DFT results

[DFT-PBEsol] rhombohedral B2NSb (space group R3m, #160): formation enthalpy = 0.69 eV atom⁻¹
[DFT-PBE] orthorhombic AlV12Ge3 (space group Pmmm, #47): highest spin magnetic moment among all atomic sites = 0.000 Bohr magnetons
[DFT (LDA)] cubic In2IrLi (space group Fm-3m, #225): mean atomic volume = 16.4 Å³/atom; vs experimental value: volume = 16.88 Å³/atom (diffraction)
[DFT-r2SCAN] triclinic ordered In0.5Al0.5Sb0.25P0.25As0.5 (space group P1, #1), P1 chemical order, 56% hetero-pairs: total energy with respect to the Pm-ordered phase = 2.555 meV per atom
[MACE-MPA-0 (machine-learned potential)] tetragonal LiPt2Fe (space group P4/mmm, #123) (remark: not the ground state): elastic constant C44 = 86.08 GPa, polycrystalline Poisson's ratio ν (Hill average) = 0.327, polycrystalline longitudinal sound velocity = 4.222 km s⁻¹, polycrystalline transverse sound velocity = 2.140 km s⁻¹, Θ_D (elastic) = 297.9 K
[EAM (force field)] rhombohedral MoTa (space group R-3m, #166), biaxially strained by +3% in the (0001) plane: total energy per atom referenced to zero strain = 34.71 meV per atom, average in-plane normal stress (+ tensile, − compressive) = 10.87 GPa
[r2SCAN+rVV10] TiAs (space group P63/mmc): calculated E_g = 0.00 eV
[DFT-PBE] orthorhombic Mn3V3GeSi2 (space group Ima2, #46): a = 6.812 Å, lattice constant b = 10.70 Å, unit-cell edge length c = 6.270 Å
[PBE+D2] B1 LiCl, biaxially strained by +0.8% in the (110) plane: average electron effective mass = 0.47 m_0
[TPSS] tetragonal TiPbO3 (space group P4/mbm, #127): calculated E_g = 1.66 eV
[MACE-MPA-0 (machine-learned potential)] tetragonal FeGe2 (space group P4/mmm, #123) (remark: without LO-TO splitting): ω_max(Γ) = 228 cm^-1
[DFT-PBE] tetragonal ordered Ga0.5Al0.5Bi (space group P-4m2, #115), keeping the GaAlSb2 lattice: avg. NN distance r_NN = 2.694 Å, mean bond length between the Bi site and its 4 nearest neighbours = 2.695 Å
[DFT-HSE06] CdInGaSe4 (space group P222): calculated E_g = 1.80 eV
[DFT-PBEsol] monoclinic ordered PbS0.375Se0.625 (space group Pm, #6), biaxially strained by +1.6% in the (001) plane: m_h* (harmonic average over directions) = 0.134 m_0
[DFT-PBEsol] CaSi2 (space group P4132): calculated E_g = 0.00 eV; vs experimental value: CaSi2 (3-layer polytype, R-3m): band gap = 0 eV (metallic, no gap)
[MS2] cubic SrSe (space group Fm-3m, #225), keeping the CaSe lattice: calculated direct gap E_g,dir = 2.793 eV; vs experimental value: unstrained SrSe (NaCl type, Fm-3m): smallest direct gap = 4.47 eV (single crystal, 2 K, direct gap at X point)
[SevenNet-0+D3(BJ) (machine-learned potential)] tetragonal MoGeO4 (space group I-4m2, #119), P = 6 GPa: mean atomic volume = 11.7 Å³/atom
[HSE06@PBE] orthorhombic SiSe2 (space group Ibam, #72), biaxially strained by +1.5% in the (100) plane: calculated direct gap E_g,dir = 2.796 eV
[PBE0] Cd3Se2Te (space group P3m1), +3.6% shear strain between [1-100] and [11-20]: calculated direct gap E_g,dir = 1.213 eV
[DFT-PBE] LuScMn12P7 (space group Pm): highest spin magnetic moment among all atomic sites = 2.530 Bohr magnetons
[rev-vdW-DF2] PbSi2C2Sn (space group P3m1), -2.4% uniaxial strain along [0001]: average DOS within approximately ±0.4 eV of the Fermi level = 0.259 states/eV per atom, uniaxial normal stress (compression negative) = -2.747 GPa
[PET-MAD-S 1.6 (machine-learned potential)] ZnSnSSe (space group P4/mmm): lowest zone-centre optic mode frequency (negative when imaginary) = -120.8 cm^-1
[DFT (LDA)] orthorhombic Rh3OsB8 (space group Amm2, #38), biaxially strained by -2.4% in the (001) plane: mean atomic volume = 8.6 Å³/atom
[DFT-PBEsol] rhombohedral InAg2 (space group R-3m, #166): mean atomic volume = 18.7 Å³/atom